Calculated properties

With PBEsol, we obtain for NiY$_{8}$ (P$\bar{6}$2m, #189) a density of states within about 0.4 eV of the Fermi level of 1.230 states/eV per atom, a shear modulus (Hill average) of 25.99 GPa, a Young's modulus (Hill average) of 65.89 GPa, an elastic constant C11 of 75.27 GPa, an elastic constant C12 of 31.72 GPa and an elastic constant C13 of 31.90 GPa.

With r2SCAN+D3(BJ)-ATM, we obtain for neutral V$_\text{As}$ in Rh$_{3}$Ca$_{2}$As (R$\bar{3}$m, #166) (24-atom host supercell) a density of states within about 0.4 eV of the Fermi level of 0.537 states/eV per atom.

Calculations on a SnPt$_{3}$(10$\bar{1}$0) slab (P6$_{3}$/mmc, #194) (9.8-Å-thick slab) with PBEsol yield a work function of 4.7 eV.

With HSE06, we obtain for a Cu$_{4}$PdMg$_{5}$(110) slab (P4/mmm, #123) (8.8-Å-thick slab) a work function of 3.8 eV.

With r²SCAN, we obtain for a Rh$_{4}$FeSi$_{2}$(10$\bar{1}$1) slab (R$\bar{3}$m, #166) (3.5-Å-thick slab) (remark: doubtful) a spin polarisation near the Fermi level of -16.90 %.

Calculations on Y$_\text{Hf}$ in Al$_{5}$Cr$_{2}$Hf (C2/m, #12) (site fraction 1/4) with HSE06 (remark: doubtful: the cells may be in different spin or electronic states, so their differences needn't come from the stated change) yield a substitution energy of -10.9 eV.

Calculations on BaHg2 (Imma) with PBEsol yield a volume of 30 Å³/atom.

Calculations on the (11-20) surface of Ga3Al2P4Sb (R3m) (7.9 Å film) with r2SCAN+SOC yield an ionization energy of 5.3 eV.

Calculations on a neutral Nb vacancy (14-fold site) in TaNb2W2Mo (Amm2) (24-atom cell, from the pure elements) with PET-MAD-S 1.6 (machine-learned potential) yield a formation energy of 2.9 eV.

With rVV10, we obtain for a sheet of Nb5Se2 (I4/mmm) (1 layer) a work function of 4.2 eV.

With rVV10, we obtain for neutral V$_\text{Se}$ (site 2 of 6) in ordered HfSe$_{1.5}$Te$_{0.5}$ (Cm, #8) (36-atom cell, μ$_{i}$ = μ$_{i}$(pure element)) a formation energy of 3.4 eV.

With PBEsol, we obtain for neutral V$_\text{Pd}$ in Pd$_{2}$ZrMg (P4/mmm, #123) (32-atom cell, μ$_{i}$ = μ$_{i}$(pure element)) a formation energy of 1.8 eV.

Calculations on the (001) surface of TaRh2 (I41/amd) (6.0 Å film) with LDA yield a calculated band gap of 0.0 eV.

Calculations on Sc6Ir5Pt (Cmmm) with vdW-DF2 yield a density of states within about 0.4 eV of the Fermi level of 0.410 states/eV per atom.

With PBEsol, we obtain for MoRhO$_{5}$ (Pmma, #51) a formation energy of -1.3 eV/atom.

With r²SCAN, we obtain for neutral v$_\text{Zn}$ in ZnRu$_{2}$V (Fm$\bar{3}$m, #225) (32-atom cell, μ$_{i}$ = μ$_{i}$(pure element)) a formation energy of 2.7 eV.

Calculations on As$_\text{P}$ (site 2 of 4) in Al$_{5}$InP$_{4}$Sb$_{2}$ (P1, #1) (site fraction 1/12) with PET-MAD-S 1.6 (machine-learned potential) yield a substitution energy of 0.1 eV.

With PBEsol, we obtain for a neutral S vacancy (next to 4 Pb and 2 Sn) in Pb3CdSn2S6 (P-1) (36-atom cell) a calculated gap between filled and empty levels of 0.147 eV.

With r²SCAN, we obtain for a La$_{2}$RbCsO$_{4}$(11$\bar{2}$0) slab (P$\bar{6}$m2, #187) (9.3-Å-thick slab) a surface energy of 0.7 J/m2.

With HSE06, we obtain for MgCs$_{2}$Br$_{4}$ (I4/mmm, #139) a mean electron effective mass of 0.37 m_e.

With rVV10, we obtain for an atomically thin sheet of Mo$_{5}$S$_{7}$SeTe$_{2}$ (Cm, #8) (2 layers thick) (remark: doubtful) an ionization energy of 5.4 eV.

Calculations on Al$_{2}$Fe$_{3}$Si$_{3}$ (P$\bar{1}$, #2) with PBEsol (remark: doubtful: the gap is so narrow that the bands may be inverted) yield a hole mass (harmonic mean over directions) of 0.358 m_e. When Al2Fe3Si3 (P-1) is measured, the hole mass is 0.7 m_e (polycrystal, 300 K, density-of-states mass from Seebeck coefficient and Hall density).

With r2SCAN+SOC, we obtain for the (100) surface of TiNb2Si2 (P4/mbm) (10.0 Å film) (remark: doubtful: it includes the strain energy of another functional's geometry) a surface energy of 2.9 J/m2.

With vdW-DF3-opt2, we obtain for Ba$_\text{K}$ in AlLiK$_{2}$H$_{6}$ (Fm$\bar{3}$m, #225) (site fraction 1/8) (remark: doubtful) a substitution energy of 0.2 eV.